Simulation summary

With GGA-PBEsol, we obtain for a thin film exposing the (0001) face of elemental bismuth (with a thickness of about 8 Å) an electronic density of states near the Fermi level (within about 0.2 eV) of 0.119 states/eV per atom. Calculations on the LaCo2B2(100) surface (#139) (t_film = 7.1 Å) with vdW-DF2 yield an electronic density of states near the Fermi level (within about 0.2 eV) of 0.711 states/eV per atom. Calculations on dicobalt boride (#140) with LDA yield an electronic density of states near the Fermi level (within about 0.2 eV) of 1.133 states/eV per atom, a near-EF spin polarization of -48.59 % and a maximum local spin moment of 0.799 μ_B. In experiments on it, the ordered moment is 0.764 μB (for Co, saturation magnetization). With GGA-PBEsol, we obtain for the TiGaSb(100) surface (#43) (t_film = 6.6 Å) an electronic density of states near the Fermi level (within about 0.2 eV) of 0.912 states/eV per atom.